DFT results

- CsMnTiF7 [Cmcm]: PBE+U net magnetic moment 0.50 μB per atom
- Pt2NiCuAl5 [P3m1], +0.75% strain applied along the [0001] axis: DFT (PBEsol) mean transverse strain -0.331 %
- HfSnSSe3 [P3m1]: PET-OMat-S+D3(BJ) (machine-learned potential) lowest optical phonon at the zone centre (negative if imaginary) 26.76 cm⁻¹
- VNi2Si [Fm-3m]: SevenNet-l3i5 (machine-learned potential) volume 11.6 Å³ per atom
- W3ReSe8 [P-6m2], at 4.5 gigapascals: r2SCAN meta-GGA (remark: doubtful: the average over energy may be far from the value at the Fermi level itself, and can even change the other way) density of states within about 0.4 eV of the Fermi level 0.229 states/eV per atom
- PbMgF4 [Pmn21]: PET-MAD-S 1.6 (machine-learned potential) (remark: without LO-TO splitting) highest zone-center phonon frequency 492 cm⁻¹
- WCo3 [Pmmm], FM spin arrangement: DFT (PBEsol) net magnetic moment 0.53 μB per atom
- Li4CaSe2I2 [P4/mmm]: LAK hole mass (harmonic mean over directions) 0.712 m_e
- C54 TiSi2 [Fddd], +1.5% uniaxial strain along [010]: SevenNet-0 (machine-learned potential) volume 14.3 Å³ per atom [measured: unstrained TiSi2 (Fddd): volume 14.14 Å³/atom (diffraction)]
- brannerite-type ZnV2O6, at 6 gigapascals: DFT (PBEsol) calculated band gap 2.00 eV [measured: ZnV2O6 (C2/m) at ambient pressure: band gap 2.09 eV (powder, diffuse reflectance)]
- K5NaSe3 [P-62m]: HSE06@PBE calculated band gap 1.93 eV
- B1 SiC, (001)-plane biaxial strain: +2%: GFN1-xTB (tight binding) lowest optical phonon at the zone centre (negative if imaginary) 124.8 cm⁻¹
- Nb6AlSb [Pm-3]: DFT (PBE) density of states within about 0.2 eV of the Fermi level 1.391 states/eV per atom
- KLuS2 [R-3m], (10-10)-plane biaxial strain: +3%: r2SCAN meta-GGA strain normal to the (10-10) plane -1.550 %
- Al4P3Sb [R3m], +2% strain applied along the [0001] axis: PBE+D3(BJ) (remark: doubtful: the gap is so narrow that the bands may be crossed or inverted) calculated band gap 0.06 eV
- MnVAs2Br2 [Pm]: DFT (PBEsol) largest spin moment on one atom 2.946 μB
- AuO2 [R-3m]: rev-vdW-DF2 calculated band gap 0.00 eV
- TaNb2C3 [C2/m], C2/m ordered phase, 39% dissimilar pairs: r2SCAN meta-GGA volume 11.2 Å³ per atom
- Nb2S3Te [P3m1]: PBE+D3(BJ) density of states within about 0.2 eV of the Fermi level 0.963 states/eV per atom
- CoNi3O4 [P2/m], -0.75% strain applied along the [100] axis: DFT (PBEsol) lattice constant a 5.042 Å, lattice constant b 2.882 Å, lattice constant c 5.119 Å, density 7.063 g/cm³, mean distance to the nearest neighbour 2.060 Å, shortest distance from O to its first shell of neighbours 2.059 Å
- Nb4CN3 [Amm2], chemically ordered, Amm2: BLYP density of states within about 0.4 eV of the Fermi level 0.340 states/eV per atom
- FeCoNi [I4mm], (100)-plane biaxial strain: +2%: DFT (PBE) volume 11.5 Å³ per atom
- WMoS4, two-dimensional crystal, strained +2% along both in-plane axes: GFN1-xTB (tight binding) energy relative to the unstrained cell 8.973 meV/atom, mean in-plane stress, positive in tension 2.279 N/m
- Sc5InN6 [C2/m]: PET-OMat-S (machine-learned potential) volume 11.8 Å³ per atom
- OsSnO [Pmn21], (001)-plane biaxial strain: -1.2%: MACE-MPA-0+D3(BJ) (machine-learned potential) (remark: doubtful: it relaxed to a cell whose proportions differ from the given one's by over 8%) volume 14.8 Å³ per atom
- PbCdSSe [P4/mmm]: r2SCAN meta-GGA volume 25.0 Å³ per atom
- SnMgTe2 [R-3m]: DFT (PBEsol) formation energy -0.53 eV per atom
- MgZn4S5 [R3m]: MACE-MPA-0+D3(BJ) (machine-learned potential) elastic constant C44 20.66 GPa
- rocksalt LaN: revPBE volume 19.2 Å³ per atom [measured: volume 18.50 Å³/atom (diffraction)]
- NiCdO4 [Amm2], at 10 gigapascals: PBE+D3(BJ) volume 10.1 Å³ per atom
- Al2CS [P3m1], -1.6% biaxial strain in the (11-20) plane: HSE06 hybrid DFT (remark: doubtful: the k-points may have missed a band edge, or a crossing of bands) calculated band gap 2.39 eV
- Co2CCl2 [P-3m1]: rVV10 (remark: without LO-TO splitting) highest zone-center phonon frequency 466 cm⁻¹